Computed values

According to HSE, ScLu₂AlO₆ (C2/m, no. 12) has a formation energy of -3.51 eV per atom. According to r²SCAN, hexagonal La₂O₃ (P3̄m1, no. 164) (-1.5% [11̄00] uniaxial strain) has an εs of 25.8. Experimentally, unstrained La2O3 (P-3m1) has a static permittivity of 30 (approximate). According to PET-MAD-S 1.6 (machine-learned potential), RbSnAs (P3m1, no. 156) has a bulk modulus B of 28 GPa. At the rVV10 level, Ga₂Se₅ (C2/m, no. 12) shows a bulk modulus B of 24 GPa. At the DFT-LDA level, pyrite-type MgO₂ (remark: without LO-TO splitting) shows a highest-frequency Γ mode without LO–TO splitting of 931 cm⁻¹. According to SevenNet-l3i5 (machine-learned potential), IrCoNi₂Si₂ (P4mm, no. 99) (remark: without LO-TO splitting) has a highest-frequency Γ mode without LO–TO splitting of 491 cm⁻¹. At the r²SCAN level, ScNbRuFe (F4̄3m, no. 216) shows a density of states within about 0.2 eV of the Fermi energy of 0.186 states/eV per atom and an average Fermi velocity of 4.240 10⁵ m/s. At the GGA-PBEsol level, Cd3Pt4Zn (I4/mmm) shows a volume per atom of 16.0 Å3/atom. At the HSE level, ordered In₀.₅Al₀.₅Zr₃ (P4/mmm, no. 123) shows a volume per atom of 21.5 Å3/atom. According to DFT-LDA, SiGe₄C (P3m1, no. 156) (+0.75% [11̄00] uniaxial strain) has a volume per atom of 18.0 Å3/atom. At the PET-OMat-S (machine-learned potential) level, RbCrTeS (Cm, no. 8) shows a polycrystalline shear modulus in the Voigt-Reuss-Hill approximation of 18.97 GPa, a VRH-averaged elastic modulus E of 48.89 GPa, a highest phonon frequency at q = 0 for the cell used in the calculation of 278.8 cm⁻¹, a ΔE_mix vs. R3m RbCrS₂ and R3m RbCrTe₂ of 51.44 meV per atom, a Poisson's ratio (Voigt–Reuss–Hill average) of 0.288 and a longitudinal sound speed in the polycrystalline material of 3.727 km s⁻¹. At the PET-OMAD-S (machine-learned potential) level, TiMo2AlN4 (P3m1) shows a polycrystalline shear modulus in the Voigt-Reuss-Hill approximation of 58.65 GPa, a VRH-averaged elastic modulus E of 161.8 GPa, an elastic stiffness constant C11 of 269.6 GPa, an elastic stiffness constant C12 of 165.1 GPa, an elastic stiffness constant C13 of 192.0 GPa and an elastic stiffness constant C33 of 446.6 GPa. At the r²SCAN level, TaSbAs (P1, no. 1) shows a density of 10.23 g/cm³, an average nearest-neighbour interatomic distance of 2.719 angstrom, an average nearest-neighbor distance around As (CN = 5) of 2.781 angstrom and an average nearest-neighbor distance around Sb (CN = 5) of 2.839 angstrom. At the r²SCAN+D4 level, InGaS2 (R3m) (on the lattice of InGaSe2) shows a calculated band-gap energy of 0.98 eV. According to GGA-PBEsol, Au₂CuAl₃ (P3̄m1, no. 164) has a density of states within about 0.2 eV of the Fermi energy of 0.255 states/eV per atom. According to r²SCAN+D4, ordered Cd₀.₆Hg₀.₄S₀.₈Te₀.₂ (Imm2, no. 44) has a volume per atom of 27.1 Å3/atom. According to SOGGA, In₅GaAs₂Sb₄ (C2, no. 5) (biaxial ε∥ = +3%, (001) plane) has a volume per atom of 32.0 Å3/atom. At the HISS+SOC level, Sr₂CaPbTe₄ (P2/m, no. 10) shows a calculated band-gap energy of 2.34 eV. At the r²SCAN level, ZrSi₂O₆ (P3̄1m, no. 162) (remark: without LO-TO splitting) shows a highest-frequency Γ mode without LO–TO splitting of 834 cm⁻¹. At the PET-OMat-S (machine-learned potential) level, Li2MgZnH6 (R3) shows a volume per atom of 9.0 Å3/atom. According to r²SCAN-L, Cu₂Ga₃ (P3̄m1, no. 164) has a formation energy of -0.02 eV per atom. At the PET-MAD-S 1.6 (machine-learned potential) level, TiTaAl₂ (P2/m, no. 10) shows a lowest ω_opt(Γ) (< 0 if imaginary) of 124.4 cm⁻¹. At the PET-OMAD-S (machine-learned potential) level, Ca₆PtAg (Amm2, no. 38) (+1.5% [010] uniaxial strain) shows a lowest ω_opt(Γ) (< 0 if imaginary) of 54.58 cm⁻¹. According to rVV10, ordered In₀.₅Ga₀.₅S₀.₇₅Se₀.₂₅ (R3m, no. 160) has a volume per atom of 25.7 Å3/atom. At the GGA-PBEsol level, ordered Cd₀.₅Mg₀.₅S₀.₂₅Se₀.₇₅ (Amm2, no. 38) shows a direction-averaged hole mass mh (harmonic mean) of 0.365 m_0, a polycrystalline shear modulus in the Voigt-Reuss-Hill approximation of 15.63 GPa, a VRH-averaged elastic modulus E of 42.58 GPa, a Poisson's ratio (Voigt–Reuss–Hill average) of 0.362 and a longitudinal sound speed in the polycrystalline material of 4.103 km s⁻¹. According to HSE, YScGa (P4/nmm, no. 129) has a calculated band-gap energy of 0.00 eV. At the GGA-PBEsol level, B19 VPt (+1.6% [010] uniaxial strain) shows a density of states within about 0.2 eV of the Fermi energy of 0.975 states/eV per atom, an average Fermi velocity of 3.115 10⁵ m/s, an energy relative to the unstrained structure of 5.212 meV per atom and a uniaxial tensile stress (negative in compression) of 7.389 GPa. According to GGA-PBEsol, Pd2CuZn5 (I4/mmm) (remark: without LO-TO splitting) has a highest-frequency Γ mode without LO–TO splitting of 232 cm⁻¹. At the N12 level, ScGa2AlN4 (Pmm2) (+3% uniaxial strain along [100], other dimensions held) shows an energy relative to the unstrained structure of 10.02 meV per atom and a uniaxial tensile stress (negative in compression) of 9.234 GPa. According to GGA-PBEsol, TaTiCo (Ima2, no. 46) has a volume per atom of 14.6 Å3/atom. At the GGA-PBEsol level, AuIn2 (Fm-3m) (+1.5% uniaxial strain along [110]) shows a volume per atom of 23.4 Å3/atom. When unstrained AuIn2 (Fm-3m) is measured, the volume is 22.91 Å³/atom (diffraction). At the MACE-MPA-0 (machine-learned potential) level, CaF2-type NiSi₂ (+3% [110] uniaxial strain) (remark: without LO-TO splitting) shows a highest-frequency Γ mode without LO–TO splitting of 282 cm⁻¹.